When Zr36In18N19 (P3m1, #156) is calculated with r²SCAN, the mean atomic volume is 17.3 Å3/atom. We ran GGA-PBEsol on HfZr3N4 (Pm-3m, #221) and found that its mean atomic volume is 11.7 Å3/atom. When LaTaO4 (C2/c, #15) is calculated with HSEsol, the mean atomic volume is 13.4 Å3/atom. Experiment gives LaTaO4 (Cmc21) a volume of 13.61 Å³/atom (diffraction). We ran r²SCAN on NaNd3SiS7 (P63, #173) and found that its mean atomic volume is 22.0 Å3/atom.